DFT results

Crystal & Space group & Case & Functional & Remark & Result & measured \\
\hline
KMgScN2 & P-4m2 & neutral Mg vacancy (VMg), 40-site supercell & r²SCANh & - & theoretical width of the largest electronic gap close to E_F 1.457 eV; theoretical E_LUMO − E_HOMO 0.000 eV; net μ_spin per cell 2 μB; largest on-site spin moment 0.333 μB & - \\
MgGeO3 & C2/m & - & DFT-r2SCAN & - & theoretical minimum direct band gap 3.429 eV & MgGeO3 (Pbca): optical gap 5.68 eV (polycrystal, 295 K, diffuse reflectance) \\
Ta3NbC4 & Pmmm & neutral C vacancy (VC) (site 2 of 3), 32-site supercell & LAK & - & electronic density of states near the Fermi level (within about 0.4 eV) 0.312 states/eV per atom & - \\
In4AsPSb2 & Pm & - & DFT-PBE & - & mass density 5.219 g/cm3; avg. NN distance r_NN 2.686 Å; average bond length from P to its 4 closest atoms 2.651 Å; average bond length from As to its 4 closest atoms 2.728 Å & - \\
Ga5P2As3 (11-20) surface & R3m & 8.0-Å-thick slab & DFT-PBE & - & CBM depth below vacuum 3.96 eV & - \\
Zn5S4Se & Cm & - & PET-OMAD-S (machine-learned potential) & - & K_0 73 GPa & - \\
Si7Ge & Cm & neutral antisite Si on the Ge sublattice (SiGe), 32-atom simulation cell, Si-rich chemical potentials & MS2 & doubtful: it includes the strain energy of another functional's geometry & defect formation energy 0.15 eV & - \\
ZrTiS6 & Pm & two-dimensional (2D) nanosheet, 1 monolayer & PBE+D3(BJ) & doubtful & CBM depth below vacuum 5.18 eV & - \\
Rh3Si2 (0001) surface & P-3m1 & 20.2-Å-thick slab & optB88-vdW & - & electronic density of states near the Fermi level (within about 0.2 eV) 0.404 states/eV per atom & - \\
GeSi5N8 & I-4 & neutral Si vacancy (site 1 of 2), 28-atom cell & DFT (LDA) & - & theoretical width of the largest electronic gap close to E_F 2.962 eV; theoretical E_LUMO − E_HOMO 0.000 eV & - \\
Ge5Si & P3m1 & substitutional P on the Si site (PSi), 1 out of 4 & DFT-PBEsol & doubtful & net μ_spin per cell 0.322 μB; largest on-site spin moment 0.039 μB & - \\
Na4ZrSnSe6 & P1 & - & DFT-PBEsol & - & m_e* 0.32 m_e & - \\